Calculated properties

[DFT-PBE] boron nitride, substitutional Si impurity at the B site (Si_B) in a sheet, 1/16 substitution (remark: doubtful): ionization potential (IP) = 4.52 eV
[DFT-PBE] rhombohedral GeSe (R3m), sheet, 1 layer (remark: doubtful): ionization potential (IP) = 6.05 eV; vs lab value: GeSe (orthorhombic (GeS-type, Pnma)): ionisation energy = 5.47 eV (photoemission)
[HSEsol] caesium iodide, film, in (110) orientation,, roughly 11 angstroms thick: ionization potential (IP) = 5.92 eV
[optB88-vdW] Ga3AlAs2P2 (Cm), (010) slab, 3.9 Å thin film: ionization potential (IP) = 5.71 eV
[HSE06@PBE] Sn2GeSe6 (P-31m), isolated sheet, 2-layer slab: ionization potential (IP) = 6.22 eV
[r2SCAN+D3(BJ)] CdGeI6 (P312), isolated sheet, 3-layer slab: ionization potential (IP) = 6.26 eV
[r2SCAN+D3(BJ)] orthorhombic calcium dichloride (Pnnm), (010) slab, 16.2 Å thin film: ionization potential (IP) = 8.15 eV
[HSE06@PBE] 2H-SiC (P63mc), (10-10) surface, 13.4 Å film, hydrogen-capped: ionization potential (IP) = 5.51 eV
[DFT-PBEsol] HfZrS2Se2, sheet: ionization potential (IP) = 5.87 eV
[DFT-PBEsol] Pb2SSe (P4/nmm), (100) surface, 6.4 Å film: ionization potential (IP) = 4.52 eV
[DFT-PBE] SnGeO4 (I41/a), (001) slab, 5.5 Å thin film: ionization potential (IP) = 7.73 eV
[DFT-HSE06] diamond-cubic germanium (Fd-3m), (001) slab, H-passivated thin film, t = 17.3 Å: ionization potential (IP) = 4.85 eV
[DFT (LDA)] hafnium zirconium titanium sulfide (HfZrTiS6) (R3), isolated sheet, layer number N = 1: ionization potential (IP) = 6.30 eV
[PBEsol+D3(BJ)] Ga2Al3Sb4As (R3m), (11-20) slab, 8.7 Å thin film: ionization potential (IP) = 4.73 eV
[PBE+D3] SiSe2 (I-42d), (110) surface, 8.0 Å film: ionization potential (IP) = 6.00 eV
[PBE+D3(BJ)] Sb4SeTe5 (Cm), isolated sheet, layer number N = 1 (remark: doubtful): ionization potential (IP) = 5.11 eV
[PBE+D3(BJ)] bismuth indium selenide (BiInSe3) (C2/m), isolated sheet, layer number N = 1: ionization potential (IP) = 5.71 eV
[DFT (LDA)] lithium calcium phosphide (LiCaP) (P-62m), (10-10) slab, 18.0 Å thin film: ionization potential (IP) = 3.08 eV
[DFT-PBEsol] zirconium platinum germanide (ZrPtGe) (F-43m), (110) slab, 8.7 Å thin film: ionization potential (IP) = 3.97 eV
[LAK] 1T-hafnium(IV) selenide, isolated sheet, layer number N = 1: ionization potential (IP) = 5.86 eV
[DFT-PBE] scandium indium gallium oxide (Sc2InGaO6) (P-3m1), (10-10) slab, 5.8 Å thin film: ionization potential (IP) = 5.77 eV
[DFT-PBE] zinc-blende gallium(III) phosphide, (110) slab, 7.7 Å thin film: ionization potential (IP) = 5.33 eV; vs lab value: ionisation energy = 5.98 eV (single crystal, (110) face, 1x1 surface)
[DFT-PBE] rubidium iridium gold carbide (Rb4IrAuC4) (P-3m1), (11-20) slab, 11.0 Å thin film: ionization potential (IP) = 1.88 eV
[DFT (LDA)] cadmium zinc chloride (CdZnCl4) (C2/m), isolated sheet, 2-layer slab: ionization potential (IP) = 8.09 eV
[PBE+D3] BiSbSeTe2 (R3m), sheet, 2 layers (remark: doubtful): ionization potential (IP) = 4.06 eV
[DFT-PBE] rock-salt scandium mononitride (Fm-3m), (001) slab, 6.7 Å thin film: ionization potential (IP) = 3.57 eV
[HSE06@PBE] cristobalite-like GeSe2 (I-42d), (110) surface, 12.2 Å film: ionization potential (IP) = 6.69 eV
[DFT-PBE] InGaNAs (P3m1), (11-20) slab, 7.4 Å thin film: ionization potential (IP) = 4.69 eV
[revPBE] calcium carbodiimide (R-3m), (11-20) slab, 3.7 Å thin film: ionization potential (IP) = 5.21 eV
[PBE0@PBE] gallium aluminum oxide (GaAlO3) (R-3), (11-20) slab, 9.9 Å thin film: ionization potential (IP) = 8.82 eV
[optB86b-vdW] lead mercury telluride (PbHgTe2) (R3m), isolated sheet, 2-layer slab (remark: doubtful): ionization potential (IP) = 5.23 eV
[SCAN] hexagonal trisodium antimonide, (0001) slab, 4.8 Å thin film: ionization potential (IP) = 2.82 eV; vs lab value: Na3Sb (P63/mmc): ionisation energy = 3.1 eV (film, photoelectric threshold energy, photoemission threshold)